DFT results

Crystal; Symmetry; Functional; Remark; DOS near E_F (about ±0.2 eV) [states/eV per atom]; ⟨v_F⟩ [10⁵ m/s]; DOS spin polarization near E_F [%]; Largest local magnetic moment (spin contribution) [Bohr magnetons]; observed
wurtzite manganese(II) telluride; P63mc; PBEsol; not the ground state; 0.659; 1.334; -72.00; 4.285; MnTe (P63/mmc): ordered moment 4.62 μB (single crystal, for Mn, 2 K, single-crystal neutron diffraction)